* B<sub>3</sub>Ir<sub>2</sub> (P6<sub>3</sub>/mmc, #194): SCAN+rVV10 formation energy -0.14 eV per atom
* Ti2Ni2Cu2InAl (P-4m2): rVV10 formation energy -0.35 eV per atom
* O<sub>2</sub>TeY<sub>2</sub> (I4/mmm, #139), P = 10 GPa: DD-RSH-CAM theoretical band gap 1.99 eV
* GeHfO<sub>8</sub>Si<sub>2</sub> (Cmm2, #35), P = 1.5 GPa: SCAN theoretical smallest direct gap 3.364 eV
* Ag<sub>3</sub>La<sub>4</sub>Pd<sub>2</sub>Zn<sub>3</sub> (Fmm2, #42): DFT-r2SCAN theoretical band gap 0.00 eV
* AgH<sub>6</sub>RhSr (F-43m, #216): PET-OMAD-S (machine-learned potential) (remark: without LO-TO splitting) highest zone-center phonon frequency 1893 cm⁻¹
* Al<sub>4</sub>As<sub>3</sub>BNP (Cm, #8): DFT-r2SCAN (remark: doubtful: the gap is so narrow that the bands may be inverted) mean electron effective mass 0.46 electron masses
* AuS<sub>3</sub>Sb (Cmc2<sub>1</sub>, #36): rVV10 theoretical smallest direct gap 0.697 eV
* As<sub>2</sub>BaNbRh (I-4m2, #119): r2SCAN-L (remark: doubtful: it includes the strain energy of another functional's geometry) formation energy -0.86 eV per atom
* AsGdO<sub>4</sub> (I4<sub>1</sub>/amd, #141): DFT-PBEsol volume 13.5 Å³ per atom
* GaInSr (P3m1, #156): DFT-HSE06 (remark: doubtful: it relaxed to a cell whose proportions differ from the given one's by over 8%) formation energy -0.46 eV per atom
* C<sub>2</sub>MoSi (R3m, #160): DFT-PBEsol elastic Debye temperature 632.3 K
* BSi2As (I-42d): SevenNet-0 (machine-learned potential) formation energy -0.03 eV per atom
* MnS<sub>6</sub>V<sub>2</sub> (C2/m, #12): PBEsol+DMFT theoretical band gap 0.00 eV
* AlSbTeZn (R3m, #160): PBEsol on HSE06 bands + SOC electron mobility at 300 K (mean over directions) 1334 cm²/(V s), electron mobility at 300 K (in the basal plane) 1330 cm²/(V s), electron mobility at 300 K (along c) 1341 cm²/(V s), hole mobility at 300 K (mean over directions) 292.4 cm²/(V s), hole mobility at 300 K (in the basal plane) 366.1 cm²/(V s), hole mobility at 300 K (along c) 145.0 cm²/(V s)
* ordered In<sub>0.5</sub>Al<sub>0.25</sub>Ga<sub>0.25</sub>S (I-42m, #121): DFT-r2SCAN density 4.123 g/cm³, mean distance to the nearest neighbour 2.430 Å, lattice constant a 7.900 Å, lattice constant c 5.868 Å, mean distance from the S site to its 2 nearest neighbours 2.270 Å
* MnBeGeSiAs4 (I-4): DFT-PBEsol volume 20.7 Å³ per atom
* Pd<sub>5</sub>Zr (Cmmm, #65): DFT-PBEsol volume 15.3 Å³ per atom
* ordered Cs<sub>0.5</sub>K<sub>0.5</sub>MgSb<sub>0.25</sub>As<sub>0.75</sub> (I4mm, #107): r2SCAN+SOC mean electron effective mass 0.19 electron masses
* AlO<sub>6</sub>Pb<sub>2</sub>Ta (Fm-3m, #225): PBEsol+SOC theoretical band gap 2.46 eV
* Al<sub>4</sub>CuIr<sub>2</sub> (R-3m, #166): DFT-HSE06 bulk modulus 172 GPa
* ordered Sc<sub>0.25</sub>Ga<sub>0.25</sub>Al<sub>0.5</sub>N (Cmmm, #65), uniaxially strained by +1.5% along [100]: DFT-r2SCAN energy relative to the unstrained cell 2.525 meV/atom, uniaxial stress, positive in tension 5.643 GPa
* AsIn<sub>3</sub>N<sub>2</sub> (P3m1, #156): AM05 volume 19.6 Å³ per atom
* CsRbSeF6 (P3m1): DFT-HSE06 elastic Debye temperature 160.0 K
* AlNi<sub>2</sub>Pd (P4/mmm, #123), uniaxially strained by -0.5% along [001]: EAM (force field) volume 13.5 Å³ per atom
* AgAl<sub>2</sub>AuO<sub>4</sub> (P-6m2, #187), uniaxially strained by +1% along [0001]: DFT-PBEsol volume 11.1 Å³ per atom
* Hf3TiGe2 (Fmm2): PET-OMat-S (machine-learned potential) bulk modulus 131 GPa
* Hf<sub>3</sub>Ta<sub>5</sub>V<sub>4</sub> (I4mm, #107): DFT-PBEsol density of states within about 0.4 eV of the Fermi level 1.311 states/eV per atom, shear modulus (Hill average) 48.93 GPa, Young's modulus (Hill average) 133.5 GPa, highest zone-centre vibration of the computed cell 264.1 cm⁻¹, energy of mixing from Ta2V and Hf2V in the P4/nmm structure 42.09 meV/atom, Poisson's ratio (Hill average) 0.364
* 2H-CuGaO<sub>2</sub> (P6<sub>3</sub>/mmc, #194): MN15 theoretical band gap 4.83 eV [measured: CuGaO2 (Pna21): band gap 1.47 eV (powder, diffuse reflectance absorption edge)]
* Au<sub>4</sub>Ru<sub>2</sub>Sc<sub>3</sub>Zr<sub>3</sub> (I4/mmm, #139): MACE-MPA-0 (machine-learned potential) shear modulus (Hill average) 41.16 GPa, Young's modulus (Hill average) 110.8 GPa, elastic constant C11 172.8 GPa, elastic constant C12 82.45 GPa, elastic constant C13 103.8 GPa, elastic constant C33 154.6 GPa
* Mg2PdSi2 (P4/mbm): DFT-HSE06 density of states within about 0.2 eV of the Fermi level 0.259 states/eV per atom
* BeHg<sub>4</sub>Se<sub>5</sub> (I-4, #82), +2% (001) biaxial strain, out-of-plane dimension fixed: DFT-PBEsol energy relative to the unstrained cell 7.170 meV/atom, mean in-plane stress, positive in tension 2.128 GPa